First-principles data

With DFT-PBEsol, we obtain for Pb on the Ga site (Pb_{Ga}) (next to 1 P and 3 Sb) in ordered In₀.₂Ga₀.₈P₀.₄Sb₀.₆ [Cm] (substitution level 1/12) a density of states N(E) averaged over approximately EF ± 0.4 eV of 0.155 states/eV per atom. With hybrid DFT (HSE06), we obtain for a neutral native Ag interstitial (Agᵢ) in Ca₂Pd₃AgAs₄ [P4̄m2] (40-atom simulation cell) a density of states N(E) averaged over approximately EF ± 0.4 eV of 0.284 states/eV per atom. Calculations on Pb substituting for Al in Cu2ZnAlSe4 [I-42m] (1 in 4) with hybrid DFT (HSE06) yield a substitution energy E_sub of 1.61 eV. With HSE12, we obtain for a (010)-oriented surface of Cd₂HgTe₃ [Imm2] (thickness t = 13.8 Å) a calculated smallest direct gap of 1.773 eV. Calculations on Nb substituting for Zr in Zr2CoZn [P4/mmm] (1 in 16) with DFT-PBEsol yield a unit-cell parameter a of 3.207 Å, a c of 6.458 Å, a ⟨dNN⟩ (dopant site, 14-fold coordination) of 2.924 Å and a per-atom volume change ΔV/V0 of -0.722 %. With DFT (r2SCAN), we obtain for a (100)-oriented surface of RbCuCl₃ [I4/mmm] (thickness t = 10.2 Å) (remark: doubtful: the k-mesh, or the interpolation on it, may be too coarse) a work function of 6.28 eV. Calculations on Pb on the As site (Pb_{As}) in La₄SnAsS₂ [P2/m] (substitution level 1/4) with DFT-PBEsol yield a substitution energy E_sub of 2.28 eV. With MS1, we obtain for the (010) surface of MgPb2S3 [Immm] (11.5 Å film) an electron affinity (EA) of 3.02 eV. Calculations on Ni₄Co₈Pd₃Pt [P3m1] with EAM (force field) yield a Hill-averaged shear modulus GH of 57.53 GPa, a polycrystalline Young's modulus (Hill) of 155.9 GPa, an elastic stiffness coefficient c11 of 262.7 GPa, an elastic stiffness coefficient c12 of 157.3 GPa, an elastic stiffness coefficient c13 of 119.6 GPa and an elastic stiffness coefficient c33 of 291.4 GPa. Calculations on Ta₅W₆Mo [Immm] with r2SCAN+rVV10 yield a density of states N(E) averaged over approximately EF ± 0.4 eV of 0.584 states/eV per atom. Calculations on the (11-20) surface of SrCaAu2Sn2 [P-3m1] (9.6 Å film) with DFT-PBEsol yield a mean nearest-neighbor separation of 2.879 Å, a film thickness t from the outermost nuclear positions of 7.658 Å and a shortest nearest-neighbor distance of 2.696 Å. Calculations on a (001)-oriented surface of wolframite-type ZnMoO₄ (thickness t = 4.9 Å) with HSEsol yield a calculated energy band gap of 4.87 eV. Experimentally, ZnMoO4 (P2/c) has an optical gap of 3.17 eV (at an unstated temperature, by optical absorption, on a powder of microcrystals).